When rhombohedral calcium stannate in R-3, no. 148 is calculated with DFT (PBE), the cell volume per atom is 14 Å³/atom. In experiments on it, the volume is 13.29 Å³/atom (diffraction).